Crystal, Symmetry, System, Method, Remark, Result, expt.
HfTi3Si4, P21/m, P21/m order with 30% unlike pairs, r2SCAN, -, D(E) averaged from about 0.4 eV below to about 0.4 eV above EF 0.353 states/eV per atom, -
ScSbSe₃, Pnma, -, PET-OMat-S+D3(BJ) (machine-learned potential), -, E_form -0.96 eV per atom, -
NbSi₇C₈, P3m1, -, PET-OMAD-S (machine-learned potential), -, wavenumber of the lowest-lying optical phonon at the Brillouin zone centre (negative if imaginary) 46.17 1/cm, -
zinc-blende ZnS, F-43m, +2.4% biaxial strain in the (001) plane, LDA, -, calculated energy gap 1.91 eV, "unstrained ZnS (zincblende, F-43m): band gap = 3.68 eV (300 K)"
γ-MgH₂, -, -, r2SCAN, -, energy relative to the rutile phase 2.15 meV atom⁻¹, -
Ta₂CrB₂, P4/mbm, -, r2SCAN, -, E_form -0.72 eV per atom, -
ordered In₀.₈₇₅Al₀.₁₂₅P, P4̄2m, -, PBE+D3(BJ), -, electron effective mass m* 0.08 m0, -
WC-type NbN, -, under biaxial strain of -3.6% in the (101̄0) plane, LDA, -, D(E) averaged from about 0.2 eV below to about 0.2 eV above EF 0.132 states/eV per atom; ΔE vs. the undeformed cell 72.34 meV atom⁻¹; mean biaxial stress (tension positive) -31.92 GPa, -
rocksalt GeSe, Fm3̄m, -, PBE+D2, -, calculated energy gap 0.00 eV, "GeSe (orthorhombic, Pnma): band gap = 1.14 eV (single crystal)"
CuPt-ordered In₀.₅Ga₀.₅P, -, "+3% equibiaxial strain in (0001), other strain components zero", MACE-MPA-0 (machine-learned potential), -, wavenumber of the lowest-lying optical phonon at the Brillouin zone centre (negative if imaginary) 70.12 1/cm, -
WMoSe₃Te, P3m1, -, HSE06@PBE, -, calculated direct band gap 1.529 eV, -
ZrTaSiGe, Pmm2, -, r2SCAN, -, calculated density 8.898 g cm⁻³; mean nearest-neighbour (NN) spacing 2.662 angstrom; cell length a 3.737 angstrom; b 7.663 angstrom; lattice parameter c 4.860 angstrom; average Ta-site bond length (12 nearest neighbors) 2.920 angstrom, -
α-cristobalite-like CO₂, P4₁2₁2, -, PBEsol+D3(BJ), -, wavenumber of the lowest-lying optical phonon at the Brillouin zone centre (negative if imaginary) 162.0 1/cm, -
GaAlNP, Pmm2, "+1% equibiaxial strain in (010), other strain components zero", PBE, doubtful, D(E) averaged from about 0.2 eV below to about 0.2 eV above EF 0.034 states/eV per atom, -
ordered ZrGe₀.₅Si₁.₅, C2, -, PBEsol, -, cell volume per atom 16.6 Å3/atom, -
ordered Sn₀.₂Ge₀.₄Si₀.₄, Cm, -, SevenNet-0 (machine-learned potential), -, E_form 0.05 eV per atom, -
Ta₃TiSi₈, C222, under uniaxial strain of +1.2% in the [010] direction, WC, -, cell volume per atom 14.3 Å3/atom, -
MnCo₄Ni₃, P4̄m2, under biaxial strain of -1.6% in the (100) plane, MEAM (force field), -, cell volume per atom 11.0 Å3/atom, -
ordered Ge₀.₁₂₅Si₀.₈₇₅, R3, -, r²SCAN+rVV10, -, D(E) averaged from about 0.2 eV below to about 0.2 eV above EF 0.078 states/eV per atom, -
Ag₂Al₃, P3̄m1, under uniaxial strain of -3% in the [0001] direction, r2SCAN, -, mean strain normal to the load axis 0.663 %, -
Cr₃FeAs₄, P2/m, -, PBEsol, -, calculated energy gap 0.00 eV, -
TiO₂, Fd3̄m, 1.5 GPa, PBE, -, wavenumber of the lowest-lying optical phonon at the Brillouin zone centre (negative if imaginary) -67.17 1/cm; direction-averaged optical dielectric constant 3.209; polarization-averaged long-wavelength refractive index 1.791; ne − no 0.000, "TiO2 (phase not stated) at ambient pressure: refractive index = 2.9 (at 488 nm, 298 K); TiO2 (rutile, P42/mnm) at ambient pressure: electronic permittivity = 7.37 (weighted mean over directions), size of the birefringence = 0.287 (visible)"
ScTaO₄, P2₁, under uniaxial strain of +1% in the [100] direction, GW (G₀W₀@PBE), -, calculated energy gap 4.54 eV, -
Zr₂Nb₃C₂N₃, Cm, under uniaxial strain of +3% in the [100] direction, PET-OMAD-S (machine-learned potential), -, ΔE vs. the undeformed cell 8.977 meV atom⁻¹; stress along the uniaxial loading direction (positive for tension) 8.511 GPa, -
1T-PdTe₂, -, 3 GPa, PBE, without LO-TO splitting, maximum zone-center phonon frequency (no LO-TO splitting) 183 1/cm, -
LaAuO2, R-3m, at 10 GPa, AM05, -, cell volume per atom 17.8 Å3/atom, -
TiSi₅N₈, R3̄m, -, MACE-MPA-0 (machine-learned potential), -, polycrystalline shear modulus in the Voigt-Reuss-Hill approximation 214.9 GPa; Hill-averaged Young's modulus 518.4 GPa; single-crystal elastic constant C11 596.0 GPa; single-crystal elastic constant C12 143.6 GPa; single-crystal elastic constant C13 134.8 GPa; single-crystal elastic constant C33 630.6 GPa, -
ordered W₀.₅Mo₀.₅Te₂, P6̄m2, -, PBE0@PBE, -, calculated direct band gap 2.103 eV, -
YAuO₂, P6₃/mmc, "+3% equibiaxial strain in (0001), other strain components zero", PBE, -, ΔE vs. the undeformed cell 19.09 meV atom⁻¹; mean biaxial stress (tension positive) 5.925 GPa, -
GaAlPSb, Pmm2, -2% biaxial strain in the (010) plane, r2SCAN, -, cell volume per atom 23.8 Å3/atom, -
LaMnFeGe₂, I4̄m2, under uniaxial strain of +4.5% in the [110] direction, PBEsol, -, net magnetization 0.94 μB/atom, -
D023 HfAl3, I4/mmm, +2% uniaxial strain along [001], PBEsol, -, cell volume per atom 17.0 Å3/atom, -